Formula, Space group, Theory, Volume [Å³ per atom], measured
cubic BiRuO3, Pm-3m, MACE-MPA-0 (machine-learned potential), 13, -
brookite TiO2, Pbca, GGA-PBEsol, 11, volume 10.72 Å³/atom (diffraction)